DFT results

When Cr₂MoWN₄ (space group P2/m, No. 10) is calculated with DFT (PBEsol), the volume is 9 Å3/atom.

When TiGeO₄ (space group I4₁md, No. 109) is calculated with DFT (PBE), the volume is 10 Å3/atom.

We ran DFT (PBE) on tungsten(IV) oxide (WO₂) (space group P2₁/c, No. 14) and found that its volume is 10 Å3/atom. Experiment gives it a volume of 11.09 Å³/atom (diffraction).

When Mg₂STe (space group P6̄m2, No. 187) is calculated with PET-OMAD-S (machine-learned potential), the volume is 22 Å3/atom.

When Ag₃SbO₄ (space group P4̄3n, No. 218) is calculated with DFT (PBEsol), the volume is 15 Å3/atom.

We ran DFT (PBEsol) on chalcopyrite silver aluminum ditelluride and found that its volume is 30 Å3/atom. Measurements on it find a volume of 29.31 Å³/atom (diffraction).

When BiSb₃Te₆ (space group Pm, No. 6) is calculated with PET-MAD-S 1.6+D3(BJ) (machine-learned potential), the volume is 33 Å3/atom.

When TiFeSb₄ (space group I422, No. 97) is calculated with DFT (PBE), the volume is 21 Å3/atom.